GeZr$_{2}$O$_{6}$ (P$\bar{3}$m1, trigonal)
functional: DFT-PBE
density: 6.092 g/cm³
mean distance to the nearest neighbour: 2.123 Å
lattice constant a: 3.569 Å
lattice constant c: 8.674 Å
mean distance from the Ge site to its 8 nearest neighbours: 2.118 Å

Sr$_{2}$Ag$_{2}$AsPb (P$\bar{6}$m2, hexagonal)
functional: DFT-PBE
density: 6.499 g/cm³
mean distance to the nearest neighbour: 2.951 Å
lattice constant a: 4.708 Å
lattice constant c: 8.960 Å
mean distance from the Pb site to its 3 nearest neighbours: 2.718 Å

NaW$_{7}$ intermetallic (P$\bar{4}$m2, tetragonal), under biaxial strain of +1.5% in the (110) plane
functional: DFT-PBE
density of states within about 0.2 eV of the Fermi level: 0.636 states/eV per atom
energy relative to the unstrained cell: 5.755 meV/atom
mean in-plane stress, positive in tension: 3.796 GPa

GaSc$_{2}$AlN$_{4}$ (gallium scandium aluminum nitride) (I4/mmm, tetragonal), at 6 GPa
functional: r2SCAN+D3(BJ)-ATM
calculated band gap: 1.02 eV

GaB$_{3}$SbP$_{3}$ (R3m, rhombohedral)
functional: PET-OMat-S (machine-learned potential)
energy of formation: 0.03 eV/atom

InAgO (indium silver oxide) (Cmme, orthorhombic)
functional: DFT-PBEsol
energy of formation: -0.30 eV/atom

TaVSe5 (Pm)
functional: DFT-PBEsol
volume: 27.7 Å³/atom

Al$_{6}$SbAs$_{5}$ (P3m1, trigonal)
functional: PET-OMat-S (machine-learned potential)
bulk modulus: 63 GPa

HfVN2 (P4/mmm), -3.6% uniaxial strain along [100]
functional: DFT-PBE
remark: not the ground state
volume: 10.4 Å³/atom

In$_{2}$GaAl$_{3}$Sb$_{6}$ (indium gallium aluminum antimonide) (Cm, monoclinic)
functional: DFT-PBE
volume: 32.1 Å³/atom

Ba$_{5}$Bi$_{3}$ intermetallic (P6$_{3}$/mcm, hexagonal), uniaxial [1$\bar{1}$00] strain of +2%
functional: PET-OMat-S (machine-learned potential)
volume: 47.0 Å³/atom

RbPb$_{2}$PBr$_{2}$ (P$\bar{6}$m2, hexagonal), under biaxial strain of +2% in the (0001) plane
functional: HSE06@PBE
calculated smallest direct gap: 0.446 eV

A15 Nb$_{3}$Sn
functional: DFT-r2SCAN
volume: 18.6 Å³/atom
measured: volume 18.64 Å³/atom (diffraction)

C (Fd-3m)
functional: DFT-r2SCAN
static permittivity: 5.8
measured: static permittivity 5.58 (diamond, 300 K, 0 to 3 kHz)

BeZn$_{2}$SSe$_{2}$ (P3m1, trigonal)
functional: DFT-r2SCAN
lowest optical phonon at the zone centre (negative if imaginary): 52.60 cm⁻¹
mean electronic relative permittivity: 5.832
long-wavelength refractive index (mean over directions): 2.415
birefringence (extraordinary less ordinary index): 0.009

SnGeSi$_{2}$O$_{8}$ (P1, triclinic), uniaxial [001] strain of +1.5%
functional: DFT-r2SCAN
volume: 18.0 Å³/atom

RuCo$_{3}$Si$_{4}$ (ruthenium cobalt silicide) (R3, rhombohedral), uniaxial [1$\bar{1}$00] strain of -0.5%
functional: DFT-PBEsol
mean transverse strain: 0.146 %

TiMnO4 (Cmmm)
functional: SevenNet-0 (machine-learned potential)
bulk modulus: 189 GPa

Al$_{4}$AsSb$_{3}$ (Cm, monoclinic), under biaxial strain of -1.5% in the (010) plane
functional: DFT-PBE
volume: 28.2 Å³/atom

Ca$_{2}$OF$_{2}$ (Cmmm, orthorhombic)
functional: DFT-r2SCAN
longest distance from Ca to its first shell of neighbours: 2.444 Å

InAl5P6 (Pmm2), on the lattice of InAl5As6
functional: DFT-PBE
calculated smallest direct gap: 1.649 eV

LiSrZrNbO$_{6}$ (F$\bar{4}$3m, cubic)
functional: PBE0@PBE
calculated band gap: 5.01 eV

InF3 (Pm-3m)
functional: vdW-DF-C09
energy relative to the R-3c structure: 83.18 meV/atom

TaMoS2Te2 (P3m1), at 3 GPa
functional: PBE+D3(BJ)
change in volume: -4.831 %

SrTiO$_{3}$ (strontium titanium oxide) (P4mm, tetragonal)
functional: WC
calculated band gap: 1.80 eV
measured: SrTiO3 (perovskite): band gap 3.2 eV (indirect, approximate)

AuCuSbBi (P3m1, trigonal)
functional: DFT-PBE
density of states within about 0.2 eV of the Fermi level: 0.389 states/eV per atom

3R-MoSe$_{2}$ (R3m, rhombohedral)
functional: r2SCAN+rVV10
lowest optical phonon at the zone centre (negative if imaginary): 169.5 cm⁻¹

Fe$_{5}$Co$_{2}$Ni$_{3}$ intermetallic (P4/mmm, tetragonal), +3.38% shear, axes [001] and [110]
functional: DFT (LDA)
net moment: 1.36 μB/atom

Ag$_{2}$InGaSe$_{4}$ (silver indium gallium selenide) (I$\bar{4}$, tetragonal)
functional: DFT-PBEsol
shear modulus (Hill average): 16.31 GPa
Young's modulus (Hill average): 44.68 GPa
elastic constant C11: 71.71 GPa
elastic constant C12: 51.01 GPa
elastic constant C13: 50.26 GPa
elastic constant C33: 67.83 GPa

LaPdGa2 (Cmmm), -2% uniaxial strain along [001]
functional: DFT-PBE
density of states within about 0.2 eV of the Fermi level: 0.646 states/eV per atom
energy relative to the unstrained cell: 2.904 meV/atom
uniaxial stress, positive in tension: -1.717 GPa

Al2PAs (P3m1)
functional: DFT-PBEsol
energy of formation: -0.50 eV/atom

Si$_{2}$CGe (Cm, monoclinic)
functional: PW91
calculated band gap: 0.00 eV